WC run on Zr3Al [Pm-3m], (111) surface, 7.6 Å film finished: calculated bandgap = 0.00 eV [lab value: bulk Zr3Al (Pm-3m): band gap = 0 eV (a metal, no gap)]
DFT (PBEsol) run on normal spinel magnesium gallate finished: calculated bandgap = 3.26 eV
DFT (r2SCAN) run on LiAgGa2Te4 [I-4] finished: calculated bandgap = 1.49 eV
DFT (PBE) run on LaY3O6(010) slab [Cm], 3.7 Å film finished: calculated bandgap = 2.76 eV
HSE03 run on rock-salt magnesium oxide(001) slab, 10.5 Å film finished: calculated bandgap = 4.73 eV [lab value: bulk MgO (Fm-3m): band gap = 7.7 eV (direct, optical)]
AM05 run on SiGe [C2/c] finished: calculated bandgap = 0.55 eV [lab value: Si0.5Ge0.5 (alloy, amorphous): optical gap = 1.43 eV (film, hydrogenated a-Si,Ge:H, about 50 at.% Ge, magnetron sputtered, Tauc plot)]
optB88-vdW run on CoFe, (010) film, about 10 Å thick ({110} on the underlying cubic axes), with Ru for the outermost Fe finished: calculated bandgap = 0.00 eV
HSE06@PBE run on CdZnSe2(11-20) slab [R3m], 8.4 Å film finished: calculated bandgap = 2.36 eV [lab value: bulk CdZnSe2 (alloy, F-43m): band gap = 2.1 eV (experimental value quoted from Adachi's 2009 compilation)]
DFT-LDA run on alpha-SnO [P4/nmm], sheet, 3 layers finished: calculated bandgap = 0.68 eV [lab value: SnO (P4/nmm): optical gap = 4.2 eV (nanostructure, 1 layer, electron energy-loss onset)]
DFT (PBEsol) run on AlGa3N4 [Pm-3m] finished: calculated bandgap = 0.81 eV [lab value: Al0.25Ga0.75N (alloy, amorphous): optical gap = 4.1 eV (film, from transmission cutoff near 300 nm, UV-visible transmission)]
hybrid DFT (HSE06) run on ErTlSeTe [R3m] finished: calculated bandgap = 0.00 eV
DFT (PBEsol) run on Sn (tin) [Cmce], (001) facet, 6.5 Å film finished: calculated bandgap = 0.00 eV [lab value: bulk Sn (α): band gap = 0.0 eV (300 K, direct)]
DFT (PBEsol) run on antiferrodistortive strontium titanate(100) slab, 5.5 Å film finished: calculated bandgap = 3.16 eV [lab value: SrTiO3 (perovskite, I4/mcm): band gap = 3.25 eV (single crystal, 8 K, time-gated photoluminescence)]
DFT (PBE) run on MnSb [P63/mmc] finished: calculated bandgap = 0.00 eV
DFT (PBEsol) run on MnCu(10-10) slab [R-3m], 3.5 Å film (remark: doubtful) finished: calculated bandgap = 0.00 eV
hybrid DFT (HSE06) run on Pb2SSe [R-3m] finished: calculated bandgap = 0.90 eV [lab value: PbS0.5Se0.5 (alloy, Fm-3m): band gap = 0.33 eV (300 K)]
PBE+D3(BJ) run on As2Te3 (arsenic telluride) [C2/m] finished: calculated bandgap = 0.17 eV [lab value: band gap = 1.0 eV (monoclinic, 0 K)]
hybrid DFT (HSE06) run on In4Al2PAs5 [Cm] finished: calculated bandgap = 1.25 eV
hybrid DFT (HSE06) run on AgScS2 [R3m], (11-20) surface, 3.8 Å film finished: calculated bandgap = 3.09 eV
DFT (PBE) run on ZrAs2 [Pnma], (001) surface, 18.2 Å film finished: calculated bandgap = 0.00 eV
r2SCAN+rVV10 run on Ta3Ge2Si4(001) slab [C2], 20.0 Å film finished: calculated bandgap = 0.00 eV
DFT-LDA run on Ni2Cu(11-20) slab [P-3m1], 5.0 Å film finished: calculated bandgap = 0.00 eV
DFT (PBE) run on rutile tungsten dioxide(100) slab [P4_2/mnm], 12.3 Å film finished: calculated bandgap = 0.00 eV
DFT (PBEsol) run on SnGeSe2 [Pmc2_1], freestanding sheet, 1 layer finished: calculated bandgap = 0.95 eV
PBE0@PBE run on CdI2-type hafnium diselenide finished: calculated bandgap = 1.64 eV [lab value: band gap = 1.13 eV (1T octahedral layered)]
PBE0@PBE run on BaCaZr2O6 [I-42m] finished: calculated bandgap = 6.28 eV
DFT (PBE) run on CdInAlO4(11-20) slab [R3m], 8.3 Å film finished: calculated bandgap = 1.27 eV
HSE06@PBE run on Na3SbO4 (sodium orthoantimonate) [P2/c] finished: calculated bandgap = 4.01 eV
HSE06@PBE run on 10H-lead iodide, freestanding sheet, 1 layer finished: calculated bandgap = 3.22 eV [lab value: PbI2 (R-3m): band gap = 2.8 eV (film, 2 layers, scanning tunnelling spectroscopy)]
r2SCAN+rVV10 run on In (indium) [Im-3m], (111) facet, 5.5 Å film finished: calculated bandgap = 0.00 eV [lab value: bulk In (I4/mmm): band gap = 0 eV (a metal, no gap)]
DFT-LDA run on Cu [Fm-3m], (110) surface, 6.2 Å film finished: calculated bandgap = 0.00 eV [lab value: bulk Cu (Fm-3m): band gap = 0 eV (a metal, no gap)]
DFT (PBE) run on CsVBr3 [P63/mmc], (11-20) surface, 14.9 Å film (remark: not the ground state; doubtful: so small a gap may close between the k-points) finished: calculated bandgap = 0.05 eV